Calculated properties

formula, symmetry, case, method, remark, result, observed
Hf6NiBi2, P-62m, -, r²SCAN, -, formation energy -0.31 eV per atom, -
Ga2TiO5, Cmcm, -, "r2SCAN+rVV10 with independent particles and HSE06's gap, at long wavelengths", -, long-wave birefringence by independent particles 0.050; long-wave refractive index by independent particles 2.01, -
(110) Ag2BeSnS4 surface, I-42m, -, r2SCAN+rVV10, may be polar, surface energy 0.63 J/m², -
Li4Sr2MgSi2N6, C2/m, -, r²SCAN, -, shear modulus 74 GPa; Young's modulus 176 GPa, -
Ba2Ag2Se3, C2/m, -, HSE06, -, calculated least direct gap 2.05 eV, -
AlB2-type HfB2, P6/mmm, -, "r2SCAN+rVV10, from the Fermi surface", -, mean plasma frequency 4.73 eV, -
Nd3TmO6, R-3, -, HSE06, 4f levels left out, calculated band gap 5.52 eV, -
Mg3Se2S, Cc, -, r²SCAN, -, formation energy -1.52 eV per atom, -
MgRhP, P21/c, -, r2SCAN+rVV10, -, bulk modulus 123 GPa, -
(111) half-Heusler ZrPtSn surface, -, -, r2SCAN+rVV10, -, surface energy 1.94 J/m², -
GaAl2N3, Cmc21, -, "G0W0 from r2SCAN, with spin-orbit coupling where it matters, averaged at 300 K, over all directions", -, mean hole mass by G0W0 1.06 mₑ, -
AlGeTe3, R-3, -, HSE06, -, calculated least direct gap 1.83 eV, -
ZnO2, Pa-3, -, G0W0 with spin-orbit coupling, -, calculated band gap 5.11 eV, "ZnO2 (Pa-3): band gap 4.6 eV (nanostructure, optical absorption)"
gamma-GaSe, R3m, -, r2SCAN+D4, -, lattice thermal conductivity along a at 300 K by the Boltzmann equation in r2SCAN 26.63 W/(m K); lattice thermal conductivity along b at 300 K by the Boltzmann equation in r2SCAN 26.63 W/(m K); lattice thermal conductivity along c at 300 K by the Boltzmann equation in r2SCAN 1.77 W/(m K); share of the heat-carrying phonons' scattering that is by four-phonon collisions at 300 K by the Boltzmann equation in r2SCAN 9.4 %; free path beyond which half of the heat is carried at 300 K by the Boltzmann equation in r2SCAN 120.3 nm; mean lattice thermal conductivity with one isotope of each element at 300 K by the Boltzmann equation in r2SCAN 19.29 W/(m K), "GaSe (P-6m2): thermal conductivity 2 W/(m K) (single crystal, along c, 300 K, read from curves of Guseinov & Rasulov 1966); GaSe (phase not stated): thermal conductivity 9 W/(m K) (in the basal plane)"
LiMnN2, I-42d, "j: 1.2, double counting: fixed, bands: r2scan, kelvin: 600", r2SCAN+DMFT at 600 K with J = 1.2 eV and a fixed double counting, -, resistivity's change with a tenth of the assumed scattering rate 7 %; paramagnet's electronic thermal conductivity at 600 K by DMFT 5.2 W/(m K), -
KPd2Pb, Pmmn, -, r²SCAN, -, volume 27.0 Å³ per atom, -
CdO, Pm-3m, -, r²SCAN, -, density 8.85 g/cm³; energy above competing phases 424 meV/atom; cohesive energy 2.79 eV/atom; states at Fermi level 0.06 per eV per atom, "CdO (Fm-3m): density 8.15 g/cm³ (293 K, crystalline), cohesive energy 148 kcal/mol"
Sr2PrSbO6, Fm-3m, -, HSE06, 4f levels left out, calculated least direct gap 5.06 eV, -
Nb3Ir, Pm-3n, -, "Eliashberg theory (on r2SCAN's linear response, with PBEsol's spin-orbit correction)", -, "coherence length without defects in r2SCAN, with any correction for spin-orbit coupling 175 nm; product of λ and the phonons' mean square energy in r2SCAN, with any correction for spin-orbit coupling 223 meV²; logarithmic mean energy of the phonons that couple in r2SCAN, with any correction for spin-orbit coupling 18.7 meV", -
(021) MgSn2Sb2 surface, Cmc21, -, r2SCAN+rVV10, -, surface energy 0.42 J/m², -
(010) YFe5Ga7 surface, Imm2, -, r²SCAN, -, surface energy 1.40 J/m², -
Zn2TeSe, P3m1, -, r2SCAN+rVV10, -, density 5.54 g/cm³; energy above competing phases 36 meV/atom; cohesive energy 2.79 eV/atom, -
(211) La2WO6 surface, Pmn21, -, r²SCAN, perhaps lowered by a distortion, surface energy 0.89 J/m², -
Fe2Co3Ga, P-62m, "double counting: fixed, bands: r2scan, kelvin: 600, wavelength: 5000", r2SCAN+DMFT at 600 K with a fixed double counting, -, "paramagnet's gap in DMFT's optics 0.0 eV; reflectance at 5000 nm by DMFT 86 %; absorption coefficient at 5000 nm by DMFT 33.8 per μm; weight of the conductivity under 0.5 eV by DMFT, as a share of the bands' 92 %; solar absorptance of a flat surface by DMFT 31.8 %; daylight transmittance of a metal's 10 nm film by DMFT 22 %", -
Ti2Re, P-3m1, -, r²SCAN, -, bulk modulus 191 GPa, -
Rh4ZnSi2, I4/mmm, -, r²SCAN, -, volume 13.0 Å³ per atom, -
BaLaAlO4, P212121, -, HSE06, -, lattice thermal conductivity along a at 300 K by the Boltzmann equation in HSE06 1.98 W/(m K); lattice thermal conductivity along b at 300 K by the Boltzmann equation in HSE06 1.91 W/(m K); lattice thermal conductivity along c at 300 K by the Boltzmann equation in HSE06 2.01 W/(m K); free path beyond which half of the heat is carried at 300 K by the Boltzmann equation in HSE06 22.0 nm; mean lattice thermal conductivity with one isotope of each element at 300 K by the Boltzmann equation in HSE06 1.97 W/(m K); share of the heat-carrying phonons' scattering that is by four-phonon collisions at 300 K by the Boltzmann equation in HSE06 7.1 %, -
Nd2HgO4, C2/m, -, r2SCAN+rVV10, -, bulk modulus 113 GPa, -
YNiC, P42/mmc, -, linear response in r2SCAN, -, electron-phonon coupling λ 0.12, -
orthorhombic InS, -, -, r2SCAN+rVV10, -, lattice thermal conductivity in its best direction at 300 K by the Boltzmann equation in r2SCAN 8.41 W/(m K), -
monoclinic Ag2CO3, -, -, "PBEsol, with HSE06's band energies", -, "size of the Seebeck coefficient with 10¹⁸ holes per cm³, by that model 590 μV/K; holes' density-of-states mass on HSE06's bands 2.49 mₑ", -
AgTi3Se6, R-3, -, r²SCAN, -, formation energy -1.15 eV per atom, -